Computed values

Compound, Symmetry, Case, measured, Method, Remark, Result
calcium titanate-type Al2MgO4, -, -, -, DD-r²SCANH, -, calculated widest gap near the Fermi level 9.276 eV; calculated gap between filled and empty levels 9.276 eV
CsRbCd2OSe2, P-1, -, -, HSE06, -, calculated band gap 2.45 eV
KMnO4, "Pnma, no. 62", -, -, HISS, -, calculated smallest direct gap 4.108 eV
Chevrel phase CeMo6S8, -, "chromium-for-molybdenum substitution (CrMo), 1 in 12", -, r²SCAN-L, doubtful: it includes the strain energy of another functional's geometry, substitution energy 0.42 eV
Be3N2, -, "thin film exposing the (10-10) face, about 7 Å thick", -, r2SCAN, -, ionization energy 5.17 eV
Zn6S5Se, Pm, "neutral S interstitial, 24-atom cell", -, r²SCAN+SOC, -, calculated widest gap near the Fermi level 1.774 eV; calculated gap between filled and empty levels 1.774 eV
RbLiSnCl6, P312, "(11-20) surface, 6.5 Å film", -, HSE12, -, ionization energy 8.70 eV
Hf2MgNi2, -, "thin film exposing the (100) face, about 7 Å thick (on the ordered crystal's own axes)", -, HSE06, -, work function 4.01 eV
AgBiTe2, "R-3m, no. 166", "phosphorus-for-tellurium substitution (PTe), 1 in 14", -, HSE06, doubtful: it includes the strain energy of another functional's geometry, substitution energy 1.32 eV
Hf2Se3, "C2/c, no. 15", "(010) surface, 16.7 Å film", -, r2SCAN, -, mean distance to the nearest neighbour 2.595 Å; distance between the film's outermost nuclei 15.35 Å; shortest distance between two atoms 2.469 Å
Cs2NaBiCl6, Fm-3m, -, optical gap 3.42 eV (UV-vis absorption), LDA, -, calculated widest gap near the Fermi level 3.417 eV; calculated gap between filled and empty levels 3.417 eV
N2NaTa, "I-42d, no. 122", -, -, DD-RSH-CAM, -, calculated widest gap near the Fermi level 4.354 eV; calculated gap between filled and empty levels 4.354 eV